Cu4ZnAl (C2/m, no. 12); r²SCAN; magnetization M 0.00 Bohr magnetons per atom
ε-FeSi (P213); r²SCAN (remark: the magnetic order is undecided); maximum magnetic moment on an individual atom 1.50 μ_B; μ0M 0.00 T; abs((N_↑ − N_↓)/(N_↑ + N_↓)) at EF 0.00 %; ferromagnetic stabilization energy relative to the lowest competing magnetic order -2 meV per magnetic atom; vs experiment: FeSi (phase not stated): saturation moment per atom = 0.1 μB (5 K, disordered alloy, per Fe atom, magnetisation measurements)
Ho2Th (031) (Immm, no. 71); r²SCAN; workfunction 3.64 eV
Lu2IrGe2 (C2/m, no. 12); r²SCAN; calculated band-gap energy 0.00 eV
CsCl-type CaHg; r²SCAN; ΔEf -0.61 eV/atom; vs experiment: formation enthalpy = -114 kJ/mol (298 K, Knudsen effusion mass spectrometry)
TiCoRuAl (F-43m, no. 216); mBJ; calculated mBJ band gap indirectness (E_dir − Eg) 0.00 eV
rocksalt barium selenide; derived from diffusion Monte Carlo on cohesion (with LDA's fixed nodes) and from the RPA on formation and cohesion (on r2SCAN's orbitals); RPA underestimation of the cohesive energy 0.19 eV/atom
Fe2SiO4 (Pnma); r2SCAN+U; calculated density 4.37 g/cm3; decomposition energy (negative if stable) -21 meV per atom; vs experiment: density = 4.39 g/cm³ (olivine, 298 K)
Ni2TiIn (Fm-3m, no. 225), compare: mixture; PBEsol against the same mixture relaxed again; formation energy with respect to competing phases (PBEsol) 21 meV per atom
K2ZrSi3O9 (P6_3/m, no. 176); r2SCAN+rVV10; shear modulus 41 GPa; Young modulus 104 GPa
chromium(III) selenide (P-31c, no. 163); r²SCAN; average volume per atom 20.5 Å³/atom; vs experiment: Cr2Se3 (R-3): volume = 19.49 Å³/atom (diffraction)
KCu2NbS4 (Ama2); r2SCANh; calculated smallest valence-to-conduction band separation at the same k-point 2.67 eV; calculated density 3.40 g/cm3; decomposition energy (negative if stable) -6 meV per atom
Ag2SiS3 (P2_1/c, no. 14); r²SCAN; calculated density 4.38 g/cm3; decomposition energy (negative if stable) 3 meV per atom; cohesive energy per atom 3.68 eV/atom; vs experiment: density = 4.3988 g/cm³ (monoclinic, calculated from X-ray cell)
SrZn(CO3)2 (R-3, no. 148); r2SCAN+rVV10; average volume per atom 11.4 Å³/atom
C16H10N2 (P2_1/c, no. 14); G0W0@r2SCAN; calculated Eg,dir − Eg (G0W0, no excitonic effects) 0.12 eV
MgNi3H6 (10-17) (R3, no. 146), no spin; r²SCAN; specific surface energy 0.77 J m-2
LaTiGe (P4/nmm, no. 129); GGA-PBEsol; calculated density 6.44 g/cm3; decomposition energy (negative if stable) 32 meV per atom; Fermi-level density of states 1.35 per eV per atom
V8Ga (I4/mmm, no. 139); r²SCAN; shear modulus 50 GPa; Young modulus 135 GPa
BaMn2Ru4O11 (C2/c, no. 15); HSE; calculated smallest valence-to-conduction band separation at the same k-point 0.23 eV
Mn5Ir (110) (Cmmm, no. 65); r²SCAN; specific surface energy 1.96 J m-2
wolframite-type manganese molybdate; r2SCAN+U; maximum magnetic moment on an individual atom 4.11 μ_B; μ0M 0.00 T; ferromagnetic stabilization energy relative to the lowest competing magnetic order -6 meV per magnetic atom
Ag2HfS3 (Cmce, no. 64); r²SCAN; calculated density 6.68 g/cm3; decomposition energy (negative if stable) 7 meV per atom; cohesive energy per atom 4.45 eV/atom
Nb5H4 (I4/m, no. 87); the RPA on the bulk modulus (on r2SCAN's orbitals); RPA bulk modulus 190 GPa
delta-aluminum hydroxide (110); r2SCAN+rVV10; specific surface energy 1.03 J m-2
HfHg (P4/nmm, no. 129); r²SCAN; r2SCAN logarithmically averaged phonon energy ħω_log 7.9 meV; λL (clean limit, r2SCAN) 55 nm; r2SCAN superconducting coherence length in the clean limit 84 nm; spread of SC gap Δ(k) over the FS, r2SCAN 46 %; r2SCAN-calculated λ × mean-squared phonon energy 95 meV²
ilmenite-type zinc metatitanate (R-3, no. 148); DD-r2SCANH with spin-orbit coupling; calculated band-gap energy 5.24 eV; vs experiment: band gap = 3.1 eV
AgMgGaSe3 (C222_1, no. 20); r2SCAN+rVV10; ΔEf -0.82 eV/atom
SrMn4O8 (C2/m, no. 12); r2SCAN+U (remark: the magnetic order is undecided); maximum magnetic moment on an individual atom 3.36 μ_B; μ0M 0.90 T; ferromagnetic stabilization energy relative to the lowest competing magnetic order 0.0 meV per magnetic atom
MgFeCrO4 (Imma); r2SCAN+U; maximum magnetic moment on an individual atom 4.01 μ_B; μ0M 0.31 T; ferromagnetic stabilization energy relative to the lowest competing magnetic order -38 meV per magnetic atom
alpha-sodium aluminate (R-3m, no. 166); HSE; calculated band-gap energy 6.86 eV
antifluorite dimagnesium carbide; r²SCAN; bulk modulus B0 98 GPa; vs experiment: bulk modulus = 87 GPa (cubic)
CuFeO3 (R-3, no. 148); spin-polarised G0W0@HSE06; energy of the lowest unoccupied d state relative to the CBM (G0W0 on HSE06) 0.00 eV